Compound	Symmetry	System	measured	Theory	Remark	Result
(121)-oriented VTbO3 surface	Pnma	-	-	r2SCAN+U	-	ΔE_H* (anion site) -0.21 eV
IrRbS2	R-3m	-	-	G0W0@r2SCAN (with r2SCAN's spin-orbit coupling added)	-	theoretical spin-orbit-corrected G0W0 minimum direct gap 2.34 eV; theoretical ΔEg (direct minus fundamental, SOC-corrected G0W0) 0.15 eV
In4Zn7PbAg4Te16	I-4	-	-	HSEsol	-	net spin moment 0.00 μ_B/atom
β-Si3N4	-	B_i defect	-	r2SCAN	with the framework broken	binding energy of a single interstitial B atom -5.70 eV
D019 GaMn3	-	-	saturation moment per atom 0.015 μB (Ni3Sn type (D0_19), 0 K, from saturation magnetization)	r2SCAN	-	net spin moment 0.96 μ_B/atom
Zr2TiN	Immm	interstitial B	-	r2SCAN	-	binding energy of a single interstitial B atom 0.78 eV; partial atomic volume of a single added B atom 7.2 Å³; change in total magnetization of the cell upon insertion of one B atom 0.00 μB
spinel Ga2ZnO4	Fd-3m	-	density 6.1544 g/cm³	r2SCAN	-	ρ 6.18 g/cm3; energy above the convex hull of competing phases -54 meV per atom; cohesive energy (E_coh) 4.66 eV atom⁻¹
Ni4V4NbP4	I4/m	-	-	r2SCAN	the magnetic order is undecided	net spin moment 0.00 μ_B/atom
Li4Mo3O8	C2	-	-	r2SCAN+U	-	ρ 4.55 g/cm3; energy above the convex hull of competing phases 68 meV per atom
YGaN2	Pmc21	(110) surface	-	r2SCAN	-	E_vac − E_CBM (semilocal DFT) 2.11 eV; semi-local DFT ionization potential (IP) 3.69 eV
dolomite-type SrSnB2O6	R-3	Ga_i defect	-	r2SCAN, against HSE06's band edges	-	defect donor level below the conduction band edge 2.14 eV; energy of the defect's acceptor level (E_VBM = 0) 4.36 eV; deepest defect transition level, from the nearer of the VBM and CBM 2.44 eV
VMg5O6	C2/m	-	-	r2SCAN+U	-	largest atom-resolved magnetic moment 2.24 μB; magnetization 0.00 T; lowest energy among non-FM spin configurations, referenced to FM -4 meV per magnetic atom
Y4Ni3Bi8	P-42m	-	-	r2SCAN+rVV10	-	net spin moment 0.00 μ_B/atom
VGaO4	I-4	-	-	G0W0 with spin-orbit coupling	-	theoretical electronic band gap 6.08 eV
V3RhIn12O28	P1	-	-	HSE06	-	theoretical electronic band gap 1.33 eV
(311)-oriented InRh15Y16 surface	Fm-3m	-	-	r2SCAN	-	γ_surf 1.44 J/m2
Nb8Co8HgSr15O48	I-4	-	-	r2SCAN+U	-	formation energy per atom -2.71 eV atom⁻¹
Ca2PdIn8	P4/mmm	interstitial N	-	r2SCAN	-	binding energy of a single interstitial N atom -0.27 eV; partial atomic volume of a single added N atom 3.9 Å³; change in total magnetization of the cell upon insertion of one N atom 0.00 μB
(130)-oriented GaZr4N2 surface	Cmcm	-	-	r2SCAN	on (130), with the saddle 0.17 eV below the gas	dissociative adsorption barrier of gas-phase H2 (r2SCAN) 0 eV
Ga2BaAs2	P2/m	-	-	r2SCAN	-	bulk modulus 53 GPa
NiAsO3	R-3	-	-	r2SCAN+U	-	net spin moment 0.00 μ_B/atom
(117)-oriented Rh14Ba5B10 surface	Fmmm	-	-	r2SCAN	-	work function Φ 2.49 eV
Ir2MnTa	P4/mmm	-	-	r2SCAN	-	root-mean-square band velocity at EF 4.36 10⁵ m/s; ħω_p,a 3.53 eV; plasma frequency ωp along b 3.53 eV; ħω_p,c 5.15 eV
CoGa3	P42/mnm	-	formation enthalpy -118 kJ/mol (give or take 0.023, by high-temperature direct synthesis calorimetry)	r2SCAN	-	formation energy per atom -0.19 eV atom⁻¹
Al2Mg6Sr	P4/mmm	-	-	r2SCAN+rVV10	-	ρ 2.19 g/cm3; energy above the convex hull of competing phases 18 meV per atom; cohesive energy (E_coh) 2.34 eV atom⁻¹; electronic DOS g(EF) 0.35 per eV per atom
Ta4Nb4Ru	C2/m	(11-3) surface	-	r2SCAN	-	work function Φ 4.57 eV
Y2SrO4	Pnma	-	-	an optimally tuned hybrid (PBE-based)	-	tuned fraction of short-range exact exchange 26.9 %; Wannier spread Ω of the orbital used for tuning 1.24 Å²
Hg2Ge2As3P	C2	-	-	r2SCAN+rVV10	-	atomic volume 24.3 Å³ per atom
C4S6	P21/c	-	-	r2SCAN+rVV10	-	formation energy per atom 0.32 eV atom⁻¹
AgGeAsSe	R3m	-	-	r2SCAN+rVV10	-	net spin moment 0.00 μ_B/atom
Th2CBr3	C2/m	(40-1) surface	-	r2SCAN+rVV10	-	γ_surf 0.25 J/m2
SnMn16Si15O48	P1	-	-	r2SCAN+U	-	atomic volume 11.6 Å³ per atom